Simulation summary

Bi3SbSe2Te4, isolated sheet by HSEsol → computed band gap 1.17 eV
LaNbO4 (space group I41/a), (001) surface, 8.8 Å film by PBE0@PBE → computed band gap 6.67 eV [observed: LaNbO4 (C2/c): optical gap = 4.35 eV (from a fit that allows for excitons, at an unstated temperature, by diffuse reflectance, on a powder)]
BiNbTe3Se (space group Pmn21) by PBE+D3(BJ) → computed band gap 0.00 eV
CuSc (0 1 0) (space group Cmcm), 19.8 Å slab by PBE → computed band gap 0.00 eV [observed: bulk CuSc (CsCl type, Pm-3m): band gap = 0 eV (a metal, no gap)]